IrCu [P4/mmm]; r²SCAN; bulk modulus 250 GPa
zinc germanium nitride (ZnGeN2) [R-3m], (0001) plane strained biaxially by -0.5%; GGA-PBEsol; a 2.940 Å; lattice constant c 15.09 Å; crystal density 7.325 g/cm3; ⟨dNN⟩ 2.071 Å; minimum distance from Ge to its nearest neighbors 2.026 Å; first-shell Ge bond distance (max.) 2.026 Å
Zr2CN [P4/mmm]; PET-OMAD-S (machine-learned potential); elastic stiffness coefficient c44 125.0 GPa; Voigt-Reuss-Hill Poisson ratio ν_VRH 0.229; longitudinal sound velocity vl (polycrystalline) 7.830 km/s; aggregate shear-wave velocity VS 4.640 km/s; elastic-constant Debye temperature TD 664.0 K
perovskite AlTi3C; PET-OMAD-S (machine-learned potential); Hill shear modulus 91.84 GPa; modulus of elasticity (Hill average) 228.5 GPa; elastic stiffness coefficient c11 308.2 GPa; elastic stiffness coefficient c12 68.88 GPa; elastic stiffness coefficient c44 76.86 GPa; Voigt-Reuss-Hill Poisson ratio ν_VRH 0.244 [lab value: shear modulus = 83.4 GPa (powder), Young's modulus = 208.9 GPa (powder), Poisson's ratio = 0.25 (powder)]
lead titanate (PbTiO3) [P4mm]; optB88-vdW; theoretical VBM–CBM gap 1.75 eV
HfTiCN [P4/mmm]; GGA-PBEsol; elastic stiffness coefficient c13 109.8 GPa; elastic stiffness coefficient c33 544.2 GPa; elastic stiffness coefficient c44 170.4 GPa; direction-averaged Drude plasma frequency 5.969 eV; unscreened plasma energy in the basal plane 5.908 eV; bare c-axis plasma frequency ωp,c 6.088 eV
GaPtLi2 [F-43m]; GGA-PBEsol (remark: without LO-TO splitting); highest phonon wavenumber at q = 0 (without LO–TO splitting) 434 cm-1
MgCdTe2 [R3m]; PET-OMAD-S (machine-learned potential); elastic stiffness coefficient c44 9.10 GPa; Voigt-Reuss-Hill Poisson ratio ν_VRH 0.369; longitudinal sound velocity vl (polycrystalline) 3.308 km/s; aggregate shear-wave velocity VS 1.506 km/s; elastic-constant Debye temperature TD 156.4 K
Ge5Si [P3m1], +2.25% equibiaxial strain in (11-20), other strain components zero; optB88-vdW; theoretical VBM–CBM gap 0.00 eV
In2BP3 [I-4m2]; PET-OMAD-S (machine-learned potential) (remark: without LO-TO splitting); highest phonon wavenumber at q = 0 (without LO–TO splitting) 597 cm-1
calcite (calcium carbonate); GGA-PBEsol (remark: without LO-TO splitting); highest phonon wavenumber at q = 0 (without LO–TO splitting) 1432 cm-1 [lab value: CaCO3 (calcite, R-3c): highest zone-centre phonon = 1440 cm⁻¹ (powder, film, micro-Raman)]
fcc silver; DFT-LDA (remark: doubtful); average DOS within approximately ±0.2 eV of the Fermi level 0.257 states/eV per atom
GaInAs2 [I-42d]; r²SCAN; elastic-constant Debye temperature TD 293.2 K
Be4TeSe3 [P-43m]; DFT-LDA; theoretical VBM–CBM gap 3.57 eV
BAlN2 [P-4m2]; HSE; theoretical VBM–CBM gap 4.40 eV
AlB2-type ScB2 [P6/mmm], -1.6% biaxial strain in the (10-10) plane; r²SCAN; λ 0.308; electron mean free path λ (300 K) 14.72 nm